Computed values

We ran r²SCAN on Zr2TiCo2Si3 (Cmc21) (+1% biaxial strain in the (001) plane) and found that its density of states within about 0.4 eV of the Fermi level is 0.740 states/eV per atom, its energy relative to the unstrained cell is 3.244 meV/atom and its mean in-plane stress, positive in tension is 3.475 GPa.
When Bi2FeNb6 (No. 189) (-3% (11-20) biaxial strain) is calculated with HSEsol+SOC, the calculated band gap is 0.00 eV.
We ran PET-OMat-S (machine-learned potential) on GeMnMo (No. 189) (remark: doubtful: it relaxed to a cell whose proportions differ from the given one's by over 8%) and found that its energy of formation is -0.06 eV/atom.
We ran HSEsol+SOC on ordered Ta0.5Nb0.5B2 (No. 71) (remark: doubtful: it includes the strain energy of another functional's geometry) and found that its energy relative to the P6/mmm order is -1.157 meV/atom.
When Na5InF8 (R-3m) is calculated with GGA-PBEsol, the volume is 15.0 Å³/atom.
When GaLiNbRh (No. 216) is calculated with GGA-PBEsol, the bulk modulus is 167 GPa.
We ran GGA-PBEsol on Al5CoNb (No. 123) and found that its density of states within about 0.2 eV of the Fermi level is 0.493 states/eV per atom.
When Ba2GaO6Sb (No. 225) is calculated with HSE, the calculated smallest direct gap is 2.171 eV.
When Pb3S4Se2Sn3 (No. 12) is calculated with PET-MAD-S 1.6 (machine-learned potential), the volume is 26.7 Å³/atom.
When AuBr4Tl (No. 12) is calculated with SCAN (remark: doubtful: it includes the strain energy of another functional's geometry), the energy of formation is -0.62 eV/atom.
When KTaO3 (Pm-3m) is calculated with DD-PBE0, the calculated band gap is 3.65 eV. In experiments on it, the band gap is 3.5 eV (powder, diffuse reflectance).
When BCo2 (No. 194) is calculated with GGA-PBEsol, the energy of formation is -0.11 eV/atom.
When La2YScO6 (P21/c) (+1.6% biaxial strain in the (001) plane) is calculated with HSE, the volume is 14.5 Å³/atom.
When ordered Cd0.25Zn0.75Se0.25Te0.75 (No. 38) is calculated with PET-OMat-S (machine-learned potential), the volume is 29.7 Å³/atom.
When Cs2UO2Br4 (C2/m) is calculated with BEEF-vdW, the energy of formation is -2.27 eV/atom.
When SrCu2GeO4 (I-42m) is calculated with PBEsol+D3, the density of states within about 0.2 eV of the Fermi level is 0.166 states/eV per atom.
When In2Ni9Zn (No. 123) is calculated with GGA-PBEsol, the volume is 12.0 Å³/atom.
When CdHgZn4S6 (P3m1) is calculated with GGA-PBEsol, the volume is 21.1 Å³/atom.
We ran SevenNet-0 (machine-learned potential) on ordered K1.5Na0.5AuSb (No. 6) and found that its lowest optical phonon at the zone centre (negative if imaginary) is 29.54 cm⁻¹.
When wolframite-type O4ScTa is calculated with evGW0@r2SCAN, the calculated band gap is 6.42 eV.
We ran r²SCAN on ordered Cu2GeSe1.5S1.5 (No. 6) and found that its calculated band gap is 0.00 eV.
When IrPd (No. 141) is calculated with HSE, the bulk modulus is 292 GPa.
When CaNaSb (No. 216) is calculated with HSE, the mean electron mass is 0.49 m_e.
We ran vdW-DF-C09 on BaAg2CuF8 (I-4) (at 15 GPa) (remark: doubtful: the run may have ended in a false, metastable or unconverged electronic or spin state) and found that its density of states within about 0.4 eV of the Fermi level is 0.366 states/eV per atom and its largest spin moment on one atom is 0.000 μB.
We ran GGA-PBEsol on Lu2S7Si2 (No. 12) and found that its volume is 23.0 Å³/atom.
When H6N4NiO4 (No. 12) (at p = 6 GPa) is calculated with PBEsol+DMFT, the largest lasting moment of a d shell in the paramagnet is 0.012 μB and the largest instantaneous moment of a d shell is 0.907 μB.
We ran GGA-PBEsol on ordered CdS0.25Se0.5Te0.25 (No. 25) (at p = 2 GPa) and found that its mean electron mass is 0.06 m_e.
When AgIr3NiRh (No. 38) is calculated with BEEF-vdW, the volume is 14.8 Å³/atom.
When CoV (No. 221) (uniaxial strain ε = +1.5% along [111]) is calculated with MEAM (force field), the energy relative to the unstrained cell is 1.723 meV/atom and the uniaxial stress, positive in tension is 3.248 GPa.
We ran PET-OMat-S (machine-learned potential) on MnO4Rb3 (No. 121) (at p = 0.5 GPa) and found that its volume is 21.4 Å³/atom.
We ran HSE on Rb2Cu2TiS4 (P42/mcm) (-0.5% biaxial strain in the (001) plane) and found that its calculated band gap is 2.63 eV. Experiment gives unstrained Rb2Cu2TiS4 (P42/mcm) a band gap of 2.19 eV (optical absorption).
We ran GGA-PBEsol on ordered Rb0.5K0.5HSO3 (No. 1) (uniaxial strain ε = +3% along [001]) and found that its mean electron mass is 1.44 m_e.